formula  symmetry  system  measured  functional  remark  result
La₂Ru₂Zn  Immm, No. 71  -  -  DFT-LDA  -  density of states N(E) averaged over approximately E_F ± 0.2 eV 0.625 states/eV per atom
SrTa₂O₆  P-31m, No. 162  -  SrTa2O6 (Pnma): volume 13.12 Å³/atom (diffraction)  r²SCAN  -  V/N 14 Å^3/atom
LaTiAlGe₂  I-4m2, No. 119  -  -  DFT-LDA  -  V/N 19 Å^3/atom
MgZrAuZn  F-43m  -  -  HSE  -  formation energy per atom -0.4 eV atom⁻¹
Li₂CaMgBr₄Cl₂  P1, No. 1  under uniaxial strain of +2% in the [010] direction, other dimensions fixed  -  GGA-PBEsol  without LO-TO splitting  maximum zone-center phonon frequency (no LO-TO splitting) 286 cm^-1
BaCdGa  P6₃/mmc, No. 194  -  -  GGA-PBEsol  -  density of states N(E) averaged over approximately E_F ± 0.2 eV 0.889 states/eV per atom; VRH shear modulus G 17.42 GPa; Hill-averaged Young's modulus 44.18 GPa; C11 75.09 GPa; C12 24.61 GPa; C13 24.77 GPa
Na₂CaSbH  P4/mmm, No. 123  -  -  RPA@r2SCAN  -  formation energy per atom -0.7 eV atom⁻¹
Ga₇N₃Sb₄  R3, No. 146  -  -  PET-OMat-S (machine-learned potential)  -  C44 30.03 GPa; ω_max(Γ) of the simulation cell 474.4 cm^-1; Poisson's ratio (Hill) 0.268; longitudinal wave speed c_L in a polycrystal 4.524 km/s; polycrystalline shear wave velocity 2.549 km/s; Debye temperature from elastic constants 309.8 K
CaMn₂P₂  P-3m1, No. 164  -1.5% strain applied along the [0001] axis  -  r²SCAN  -  average Poisson strain 0.259 %
NaCl-type CaSe  -  -  smallest direct gap 4.9 eV (NaCl type, single crystal, 2 K, direct gap at X point)  r2SCAN+SOC  -  computed minimum vertical band gap 3.296 eV
Sc2BrCl5  P1  -  -  rVV10  -  formation energy per atom -2.3 eV atom⁻¹
KClF  I4/mmm, No. 139  -  -  r2SCAN+D4  -  V/N 22 Å^3/atom
LaAgIn₅  P4/mmm, No. 123  -  -  HSEsol  -  computed band gap 0.0 eV
GaPO₄  C222₁, No. 20  -  volume 13.89 Å³/atom (diffraction)  GGA-PBEsol  -  V/N 14 Å^3/atom
Pd₅Sn  C2/m, No. 12  ε_biax = -3% in the (010) plane  -  GGA-PBEsol  -  V/N 15 Å^3/atom
Cu₂HgSnSe₂Te₂  Fmm2, No. 42  -  -  HSE12s  doubtful  computed minimum vertical band gap 0.395 eV
Sr₄Y₃Sc₅O₁₆  Pm, No. 6  -  -  GGA-PBEsol  -  formation energy per atom -3.4 eV atom⁻¹
SiGe4C  P3m1  at 1.5 GPa  -  GFN1-xTB (tight binding)  -  density of states N(E) averaged over approximately E_F ± 0.2 eV 0.114 states/eV per atom
Pd₂AuZn₃  P4/mmm, No. 123  -  -  r²SCAN  -  V/N 15 Å^3/atom
KRb₃Ag₄Se₄  I4mm, No. 107  -  -  r²SCAN  -  formation energy per atom -0.8 eV atom⁻¹
LiBiF₆  P312, No. 149  -  -  r²SCAN  -  electron band mass 1.01 m_0
ZrBiSe  Immm, No. 71  -  -  MS-PBEl  -  formation energy per atom -0.8 eV atom⁻¹
Sn3PO4F3  P1  on the lattice of Ge3PO4F3  -  GGA-PBEsol  -  static dielectric constant κ 18
NbPt  P4/mmm  -  -  HSE  -  formation energy per atom -0.8 eV atom⁻¹
L12 ZrPt₃  Pm-3m, No. 221  ε_biax = -1.5% in the (001) plane  -  DFT-LDA  -  computed band gap 0.0 eV
SrLaAg₂As₂  P-3m1, No. 164  -  -  PET-OMat-S (machine-learned potential)  -  B_0 55 GPa
ZrAuIn  F-43m, No. 216  -  -  r²SCAN  -  B_0 119 GPa
Au₃VS₃Se  R3m, No. 160  -  -  LDA+U  -  V/N 24 Å^3/atom
Cs3AsO4  P63  on the lattice of Tl3AsO4  -  HSE  -  computed minimum vertical band gap 4.078 eV
LaNaOS  P4/nmm, No. 129  -  -  GGA-PBEsol  -  reciprocal of the direction-averaged inverse hole effective mass 0.761 m_0; VRH shear modulus G 31.65 GPa; Hill-averaged Young's modulus 81.25 GPa; C11 130.3 GPa; C12 32.95 GPa
Ni₂B  P-62m, No. 189  -  -  r²SCAN  -  density of states N(E) averaged over approximately E_F ± 0.2 eV 0.627 states/eV per atom
Ag₄Ge₂S₂Te₃Se  P1, No. 1  -  -  DFT-LDA  -  V/N 26 Å^3/atom